Calculated properties

We ran DFT (r2SCAN) on HfSe (P6₃/mmc) and found that its volume is 19 Å³/atom.

When La₂Se₃ (P3̄m1) is calculated with PET-MAD-S 1.6 (machine-learned potential), the volume is 31 Å³/atom.

When LiCuGa2Se2S2 (C2) (+2.4% biaxial strain in the (010) plane) is calculated with DFT-PBEsol, the volume is 21 Å³/atom.

When chalcopyrite LiAlTe₂ is calculated with PET-OMat-S+D3(BJ) (machine-learned potential), the volume is 29 Å³/atom.

We ran hybrid DFT (HSE06) on TaNiCu₂ (P4mm) and found that its volume is 13 Å³/atom.

We ran DFT (r2SCAN) on Fr₂RbBiH₂F₄ (I4/mmm) and found that its volume is 24 Å³/atom.

When hexagonal CdTe is calculated with Stillinger-Weber (force field), the volume is 34 Å³/atom. When CdTe (F-43m) is measured, the volume is 34.01 Å³/atom (diffraction).

We ran r2SCAN+D3(BJ) on MgP₂O₆ (C2/m) and found that its volume is 11 Å³/atom.

When CsRbLi₂TiSe₄ (P2) is calculated with hybrid DFT (HSE06), the volume is 30 Å³/atom.

When TiSeTe (P6₃mc) is calculated with r2SCAN+rVV10, the volume is 25 Å³/atom.

When HfTiN (P3m1) is calculated with DFT (r2SCAN), the volume is 14 Å³/atom.

We ran DFT (r2SCAN) on ordered Cd₀.₂₅Zn₀.₇₅Se₀.₅Te₀.₅ (Pm) (-1.2% equibiaxial strain in (010)) and found that its volume is 27 Å³/atom.

We ran r2SCAN+SOC on V₃W₂ (Fmmm) and found that its volume is 14 Å³/atom.

We ran hybrid DFT (HSE06) on Hf₂Ir (I4/mcm) and found that its volume is 20 Å³/atom.

We ran SevenNet-0 (machine-learned potential) on Ag₃ZrF₇ (Cm) and found that its volume is 16 Å³/atom.

When SrMoF₆ (I4/m) (ε_[110] = +2%, uniaxial) is calculated with DFT-PBEsol, the volume is 21 Å³/atom.

When AgCuAl (Ama2) is calculated with hybrid DFT (HSE06), the volume is 15 Å³/atom.

We ran DFT (r2SCAN) on Y₃CuZn₃Si₂ (P6̄2m) and found that its volume is 19 Å³/atom.

We ran r2SCAN+D3(BJ) on LaAu₂ZnAl₂ (P3̄m1) and found that its volume is 20 Å³/atom.

We ran SevenNet-l3i5 (machine-learned potential) on hexagonal LiO (P6₃/mmc) and found that its volume is 8 Å³/atom. Experiment gives LiO (P63/mmc) a volume of 8.37 Å³/atom (diffraction).

We ran HSE12s on Pd2Ni4ZnCd5 (I4/mmm) (at 1.5 GPa) and found that its volume is 15 Å³/atom.

We ran HISS on TiWO₅ (Amm2) and found that its volume is 13 Å³/atom.

When SrCaO2 (P-4m2) is calculated with AM05, the volume is 19 Å³/atom.

We ran r2SCAN+D3(BJ) on C₂F₆O₃ (P1̄) and found that its volume is 12 Å³/atom. In experiments on C2F6O3 (P-1), the volume is 12.73 Å³/atom (diffraction).